* Co$_{2}$Ca$_{3}$Si$_{4}$O$_{14}$ in Cm, #8: PBE+U net magnetization 0.00 μ_B/atom
* Ba2NiMoSe6 in Fm-3m, at 6 GPa: WC (remark: doubtful) net magnetization 0.13 μ_B/atom
* Al$_{2}$NiCo in P2/m, #10: GGA-PBE net magnetization 0.03 μ_B/atom
* MnCo$_{3}$Fe$_{4}$ in Cmmm, #65: r²SCAN net magnetization 2.49 μ_B/atom
* PbVNAs in P3m1: r2SCAN+rVV10 net magnetization 0.31 μ_B/atom
* CrCoSi$_{2}$ in P2$_{1}$, #4, under +6.75% shear between [001] and [010]: GGA-PBE net magnetization 0.15 μ_B/atom
* Ni$_{2}$MnGe$_{2}$ in Cmcm, #63, under +5.4% shear between [010] and [100]: GGA-PBE net magnetization 0.74 μ_B/atom
* B20 manganese monogermanide, using the RuGe cell parameters: GGA-PBEsol net magnetization 1.02 μ_B/atom [lab value: unstrained MnGe (cubic B20 (FeSi type), P213): saturation moment per atom = 1 μB (ceramic, high-field magnetisation)]
* VSiCSn in P3m1, #156: GGA-PBE net magnetization 0.82 μ_B/atom
* Co$_{2}$Sc$_{2}$N$_{3}$Cl$_{3}$ in P$\bar{6}$m2, #187: revPBE (remark: not the ground state) net magnetization 0.41 μ_B/atom
* Fe$_{4}$ScY in F$\bar{4}$3m, #216, (001) biaxial strain, ε = -1.5%: GGA-PBEsol net magnetization 0.88 μ_B/atom
* NiVP in F$\bar{4}$3m, #216, under +3.6% shear between [001] and [110]: LDA net magnetization 0.58 μ_B/atom
* GaCoTl$_{2}$F$_{7}$ in Imma, #74: PBE+U net magnetization 0.00 μ_B/atom
* Cr4MnFeB4 in P4/m: GGA-PBEsol net magnetization 0.30 μ_B/atom
* NiLiMnFe in Pmmm, #47: PW91 net magnetization 1.75 μ_B/atom
* VTi$_{2}$WO$_{8}$ in C222, #21: GGA-PBEsol net magnetization 0.20 μ_B/atom
* TiCuAg$_{2}$ in P4/mmm, #123, at 16 GPa: GGA-PBEsol net magnetization 0.44 μ_B/atom
* MnPtCo$_{6}$ in P4/mmm, #123: GGA-PBEsol (remark: doubtful) net magnetization 1.28 μ_B/atom
* Al$_{2}$FeLa$_{3}$O$_{9}$ in P4/mmm, #123: GGA-PBEsol net magnetization 0.17 μ_B/atom
* La3MnBr3 in Pm-3m, spins ferromagnetic: GGA-PBEsol (remark: doubtful) net magnetization 0.19 μ_B/atom
* Cs2NiO2 in I4/mmm, on the lattice of Rb2NiO2: GGA-PBEsol net magnetization 0.40 μ_B/atom
* Co$_{5}$Ir in Amm2, #38, at 6 GPa: LDA net magnetization 1.34 μ_B/atom
* C15 TiCo2 in Fd-3m: GGA-PBEsol net magnetization 0.00 μ_B/atom
* LiFeMnO4 in Imma: WC net magnetization 0.81 μ_B/atom
* Ru$_{2}$SrPbO$_{6}$ in Fm$\bar{3}$m, #225: vdW-DF-cx net magnetization 0.33 μ_B/atom
* VGaCGe in P3m1, #156: GGA-PBE net magnetization 0.22 μ_B/atom
* TiOHCl in Pmm2, #25, (001) biaxial strain, ε = -1.6%: GGA-PBEsol net magnetization 0.23 μ_B/atom
* VHfO$_{4}$ in P2$_{1}$/c, #14, using the TiVO$_{4}$ cell parameters: GGA-PBE net magnetization 0.17 μ_B/atom
* CuCo$_{2}$Ru in Cm, #8: GGA-PBEsol net magnetization 0.87 μ_B/atom
* NbCoLa$_{2}$S$_{6}$ in P4/mmm, #123: GGA-PBE (remark: doubtful) net magnetization 0.01 μ_B/atom
* Ga$_{6}$Fe$_{6}$Hf in Immm, #71: GGA-PBE net magnetization 0.83 μ_B/atom
* Ni$_{6}$PtFe in Cmcm, #63, (010) biaxial strain, ε = +0.75%: GGA-PBE net magnetization 0.89 μ_B/atom